First-principles data

r²SCAN predicts that Ag substituting for Cd (site 2 of 2) in CdHgZnS3 in P3m1 (25% Ag) has a lattice parameter a of 4.030 Å, a c of 19.95 Å, a mean dopant–neighbour distance over the 4 closest atoms of 2.460 Å and a ΔV/V (per-atom volumes) of -1.050 %. PBE gives the Al3 Au3 Ni2(110) surface in P4mm, no. 99 (4.6 Å film) a D(E) averaged from about 0.2 eV below to about 0.2 eV above EF of 0.557 states/eV per atom. Experiment gives Ga2AlN3 (alloy, P63mc) a band gap of 4.09 eV (film, photoluminescence peak). PBE0@PBE gives Ga2AlN3 in P3m1 a calculated Eg (direct) of 4.292 eV. HSE06 gives the (11-20) surface of Cd2SSe in P3m1 (6.4 Å film) a calculated band gap of 2.77 eV. PBE+D3(BJ) gives P_{Se} in Sb1 Sc1 Se1 Te2 in R3m, no. 160 (25% P) a lattice parameter a of 4.045 Å, a c of 28.89 Å, a mean dopant–neighbour distance over the 3 closest atoms of 2.569 Å and a ΔV/V (per-atom volumes) of -2.994 %. Measurements on MoTe2 (P63/mmc) find an electron affinity of 4.14 eV (film, 5.6 nm, UPS valence edge combined with the Tauc gap). rev-vdW-DF2 gives a sheet of 2H-MoTe2 in P63/mmc (2 layers) a conduction band minimum below the vacuum level of 4.09 eV. As measured, Mg1 N2 Si1 (Pna21) has a smallest direct gap of 6.35 eV (film, optical transmittance). HSE06@PBE predicts that Mg1 N2 Si1 in R3m, no. 160 has a calculated Eg (direct) of 2.847 eV. In experiments on CuInTe2 (I-42d), the formation enthalpy is -107.1 kJ/mol. PET-OMat-S (machine-learned potential) gives CuInTe2 in I-42d a formation energy from the elements of -0.28 eV atom⁻¹. r²SCAN+D3(BJ) gives C1 Ge2 Si3 in I-4m2, no. 119 a D(E) averaged from about 0.4 eV below to about 0.4 eV above EF of 0.077 states/eV per atom. PET-OMAD-S (machine-learned potential) gives Pb_{Al} in ordered In0.5Al0.5Sb in R3m, no. 160 (1 in 7) an energy of substitution of 0.76 eV. WC gives hcp Cu in P6_3/mmc, no. 194 a D(E) averaged from about 0.2 eV below to about 0.2 eV above EF of 0.328 states/eV per atom and a Fermi-surface average of vF of 9.538 10⁵ m/s. HSE06 predicts that a (11-20) film of CaMg2Bi2 (about 10 Å thick) has a calculated band gap of 1.08 eV. PBEsol predicts that Vac_{V}⁰ in Ni1 Si1 V1 in F-43m, no. 216 (24-atom cell) (remark: doubtful) has a D(E) averaged from about 0.4 eV below to about 0.4 eV above EF of 0.650 states/eV per atom and a degree of spin polarisation around EF of 26.78 %. r²SCAN predicts that H_{i}⁰ in O3 W1 in Pm-3m, no. 221 (32-atom cell) has a largest displacement of a host atom of 0.005 Å. SevenNet-0 (machine-learned potential) gives the β-InGaO3(100) surface (6.5 Å film) a surface energy σ of 0.36 J/m2. CHGNet 0.3.0 (machine-learned potential) gives zinc-blende AlP in F-43m a shear modulus (VRH average) of 7.40 GPa, a VRH Young's modulus of 21.64 GPa, an elastic stiffness coefficient c11 of 101.7 GPa, an elastic stiffness coefficient c12 of 89.77 GPa, an elastic stiffness coefficient c44 of 8.54 GPa and a VRH Poisson's ratio of 0.462. In experiments on InN (P63mc), the volume is 15.39 Å³/atom (diffraction). PBE predicts that zinc-blende InN has an atomic volume of 16.3 Å^3/atom. r²SCAN predicts that V_{O}⁰ in Hf5 N5 O2 in C2/m, no. 12 (36-atom cell) has an average outward breathing displacement of the defect's nearest neighbours of -0.017 Å and a largest displacement of a host atom of 0.100 Å. SCAN gives C_{N} (next to 3 Ta and 3 W) in N3 Ta1 Ti1 W1 in P3m1, no. 156 (1 in 12) a D(E) averaged from about 0.4 eV below to about 0.4 eV above EF of 0.288 states/eV per atom. PBEsol gives Cd_{Bi} (site 1 of 2) in Al1 Bi2 O6 Sc1 in R3, no. 146 (25% Cd) (remark: doubtful) a net μ_spin per cell of 0.979 μ_B. PBEsol predicts that the beta-Ge3N4(0001) surface in P6_3/m, no. 176 (6.2 Å film) has a surface energy σ of 2.08 J/m2. As measured, InP (F-43m) has a surface energy of 0.86 J/m² ((110) face, fracture surface energy). PBE gives the (11-20) surface of wurtzite InP in P63mc (8.4 Å film) a surface energy σ of 0.52 J/m2. PBEsol predicts that As_{Sn} in Fe3 Sn1 in Fm-3m, no. 225 (1 in 8) has an energy of substitution of -0.74 eV. PBEsol gives the Co1 Ir2(001) surface in C2/c, no. 15 (6.5 Å film) a mean nearest-neighbour (NN) spacing of 2.569 Å, a film thickness (nucleus to nucleus) of 4.258 Å and a minimum interatomic distance of 2.556 Å.